DFT results

At the HSE06 level, monoclinic Li2Ga2SSe3 in C2 shows an energy of formation of -1.07 eV/atom.
At the PBEsol level, monoclinic Ba2Cu2STeSe in Cm shows a bulk modulus of 50 GPa.
According to optB88-vdW+U, rhombohedral Mg3InAlS6 in R3m has a calculated smallest direct gap of 0.672 eV.
At the PET-MAD-S 1.6 (machine-learned potential) level, tetragonal VTiRh6 in P4/mmm shows a volume of 13.7 Å³/atom.
At the r²SCAN level, In2Si2S3O3 in P1 (+2% uniaxial strain along [001], other dimensions held) (remark: without LO-TO splitting) shows a top optical phonon of 865 cm-1.
According to HSE06, trigonal Cs3HF2 in P-3m1 (remark: doubtful) has a hole mass (harmonic mean over directions) of 8.414 m_e.
According to HSE06, tetragonal Ta3Ni2 in I4/mmm (remark: without LO-TO splitting) has a top optical phonon of 229 cm-1.
At the PBEsol level, trigonal Ga3AlNAs3 in P3m1 (remark: without LO-TO splitting) shows a top optical phonon of 568 cm-1.
According to r²SCAN, rhombohedral magnesium selenide (MgSe) in R3m (ε_[1-100] = -1.6%, uniaxial) has a volume of 26.0 Å³/atom.
At the PBEsol level, orthorhombic gadolinium scandate (GdScO3) in Pnma (ε_[100] = +2%, uniaxial) shows a largest spin moment on one atom of 6.850 μB, an energy relative to the unstrained cell of 3.583 meV/atom and a uniaxial stress, positive in tension of 4.692 GPa.
According to r²SCAN, VP2 in C2/m (-1.6% uniaxial strain along [001]) has a lattice constant a of 8.402 Å, a lattice constant b of 3.122 Å, a lattice constant c of 7.043 Å, a density of 4.633 g/cm³, a mean distance to the nearest neighbour of 2.362 Å and a shortest distance from V to its first shell of neighbours of 2.407 Å. In the lab, VP2 (C2/m) shows a = 8.463, b = 3.105, c = 7.169 Å (Rietveld refinement of powder XRD, on the paper's own axes). In the lab, unstrained VP2 (C2/m) shows a density of 4.557 g/cm³ (X-ray).
According to PBEsol, tetragonal ScPdGa5 in P4/mmm has a density of states within about 0.2 eV of the Fermi level of 0.338 states/eV per atom, a shear modulus (Hill average) of 37.83 GPa, a Young's modulus (Hill average) of 99.99 GPa, an elastic constant C11 of 163.2 GPa, an elastic constant C12 of 33.68 GPa and an elastic constant C13 of 72.93 GPa.
According to HSE06, cubic RhCo7 in Fm-3m has an energy of formation of -0.20 eV/atom.
According to PBEsol, SrCo2Sn2 in I4/mmm has a volume of 20.4 Å³/atom.
According to vdW-DF-cx, monoclinic InGaAlSb3 in Cc (remark: doubtful: it includes the strain energy of another functional's geometry) has an energy of formation of -0.08 eV/atom.
At the rMS-RPBEl level, TiRhCu in C2/c shows a density of states within about 0.2 eV of the Fermi level of 0.479 states/eV per atom.
According to HSE06, orthorhombic HfRh2Zn in Pmmm has a lowest optical phonon at the zone centre (negative if imaginary) of 120.0 cm⁻¹.
At the rVV10 level, monoclinic Sn3PbF4Br4 in Cm (remark: doubtful) shows a hole mass (harmonic mean over directions) of 0.475 m_e.
At the PBEsol level, monoclinic calcium metavanadate (CaV2O6) in C2/m shows a lowest optical phonon at the zone centre (negative if imaginary) of 85.65 cm⁻¹, a mean electronic relative permittivity of 3.834 and a long-wavelength refractive index (mean over directions) of 1.958.
According to rev-vdW-DF2, orthorhombic InAl3N4 in Pmm2 has a volume of 11.7 Å³/atom.
At the MACE-MPA-0 (machine-learned potential) level, tetragonal W2SO5 in P4mm (+1.5% biaxial strain parallel to (110), zero out-of-plane strain) (remark: doubtful: it relaxed to a cell whose proportions differ from the given one's by over 8%) shows an energy relative to the unstrained cell of 2.097 meV/atom and a mean in-plane stress, positive in tension of 1.645 GPa.
According to r2SCAN+D3(BJ), rhombohedral LuAgSSe in R-3m (under biaxial strain of +1.5% in the (11-20) plane) has a calculated smallest direct gap of 1.882 eV.
At the HSEsol level, tetragonal TmSc2O4I in P4/mmm (remark: doubtful: the run may have ended in a false, metastable or unconverged electronic or spin state) shows a calculated band gap of 0.00 eV.
At the DD-r2SCANH level, TiFeTe in F-43m shows a calculated smallest direct gap of 2.078 eV.